| Crystal | Space group | System | Functional | Remark | Result | measured |
|---|---|---|---|---|---|---|
| SnZnO₂ | #99 | at 2 GPa | PET-OMat-S+D3(BJ) (machine-learned potential) | - | volume 15.3 A^3/atom | - |
| ScAlIn2O6 | R3 | +1.2% biaxial strain in the (10-10) plane | DFT (PBEsol) | - | theoretical band gap 2.48 eV | - |
| disilver carbonate | #15 | - | DFT (PBE) | doubtful | hole effective mass (harmonic mean over directions) 2.801 m0 | - |
| WTiC | #156 | at 10 GPa | r2SCAN meta-GGA | - | lowest zone-center optical phonon frequency (negative if imaginary) 190.9 1/cm | - |
| WHfO₅ | #6 | uniaxial strain ε = +0.75% along [100] | DFT (PBE) | - | longest Hf–neighbour distance in the first coordination sphere 2.189 Å; mean strain normal to the load axis -0.212 % | - |
| GeSi₄C₅ | #119 | uniaxial strain ε = -1.2% along [110] | GFN1-xTB (tight binding) | - | volume 11.4 A^3/atom | - |
| Ge₂BiSb₃Te₈ | #6 | biaxial ε_∥ = -2.4%, (001) plane | rev-vdW-DF2 | - | energy relative to the unstrained structure 8.591 meV/atom; mean in-plane stress (negative in compression) -1.733 GPa | - |
| zirconium orthogermanate | #119 | - | DFT (PBEsol) | doubtful | hole effective mass (harmonic mean over directions) 5.155 m0 | - |
| SnGe | C2/m | - | DFT (PBEsol) | - | volume 22.6 A^3/atom | - |
| SiGe | #186 | - | DFT-LDA | - | theoretical direct gap E_g,dir 0.235 eV | - |
| SnTa₃ | #221 | - | WC | - | volume 18.3 A^3/atom | SnTa3 (Pm-3n): volume 18.36 Å³/atom (diffraction) |
| GaInSc₂O₆ | #164 | uniaxial strain ε = -1.5% along [0001] | DFT (PBE) | - | theoretical band gap 1.98 eV | - |
| gallium monosulfide | - | ultrathin sheet | DFT (PBE) | without LO-TO splitting | maximum zone-center phonon frequency (no LO-TO splitting) 358 1/cm | - |
| hafnium germanate | #65 | - | DFT (PBEsol) | without LO-TO splitting | maximum zone-center phonon frequency (no LO-TO splitting) 800 1/cm | - |
| NiEr₄Mg | #216 | - | DFT (PBE) | - | a-axis length 13.47 Å | a = 13.543 Å (X-ray diffraction) |
| GaAlIn₆S₈ | #38 | biaxial ε_∥ = -1.2%, (010) plane | r2SCAN meta-GGA | - | longest Ga–neighbour distance in the first coordination sphere 2.296 Å; ε_zz (z normal to the (010) plane) 1.430 % | - |